| Formula | Space group | Case | Method | Remark | Result | lab value |
|---|---|---|---|---|---|---|
| Cr2CAs | R-3m | - | r2SCAN | - | max. atomic moment 2.06 μB; saturation magnetic polarisation Js 0.00 T; magnitude of the spin polarization at the Fermi level 0.00 %; energy change from FM to the most stable non-FM ordering -125 meV per magnetic atom | - |
| Mn2Ti6N9 | P-31m | - | r2SCAN | - | max. atomic moment 3.87 μB; saturation magnetic polarisation Js 0.60 T; magnitude of the spin polarization at the Fermi level 87 %; energy change from FM to the most stable non-FM ordering 12.5 meV per magnetic atom | - |
| WO3 | Pmc21 | no spin | r2SCAN | - | volume 14 Å³/atom | WO3 (P21/c): volume 13.22 Å³/atom (diffraction) |
| LiPbNdIrO6 | P21 | - | r2SCAN | - | G 26 GPa; Young's modulus (Y) 66 GPa | - |
| TiNb2O4 | Amm2 | - | r2SCAN+U | - | D_calc 5.89 g/cc; energy relative to the most stable decomposition products 46 meV atom⁻¹; Fermi-level density of states 0.11 per eV per atom | - |
| BaHgSnTe4 | Fdd2 | (131) face | r2SCAN+rVV10 | - | surface energy per unit area 0.4 J m⁻² | - |
| CuHfO3 | P63/mmc | - | r2SCAN+U | - | max. atomic moment 0.65 μB; saturation magnetic polarisation Js 0.00 T; energy change from FM to the most stable non-FM ordering -7 meV per magnetic atom | - |
| Fr2PtSb2 | Cmcm | (010) face | r2SCAN | - | ionization potential 2.4 eV | - |
| Ba2HfOS3 | Immm | - | r2SCAN | - | D_calc 5.53 g/cc; energy relative to the most stable decomposition products 53 meV atom⁻¹; cohesive energy Ec 5.75 eV atom⁻¹ | - |
| Mn2ZnAl | I4/mmm | - | r2SCAN | - | K0 99 GPa | - |
| Y2ReFe3 | R-3m | - | r2SCAN | - | D_calc 8.63 g/cc; energy relative to the most stable decomposition products 59 meV atom⁻¹; cohesive energy Ec 4.97 eV atom⁻¹; Fermi-level density of states 0.47 per eV per atom | - |
| 8H-SiC | - | (11-21) face | r2SCAN | may be polar | surface energy per unit area 3.4 J m⁻² | SiC (phase not stated): mean surface energy 2.8 J/m² (ceramic) |
| MgMoTeO6 | P21212 | - | HSE06 | - | calculated minimum direct band gap 4.28 eV | - |
| LuNbO3 | Pbcm | - | r2SCAN | - | volume 12 Å³/atom | - |
| Ti4CrFeC4H2 | P4mm | - | r2SCAN | - | volume 10 Å³/atom | - |
| Ir2Si3 | Cmc21 | - | r2SCAN | - | magnetic moment 0.0 μB/atom | - |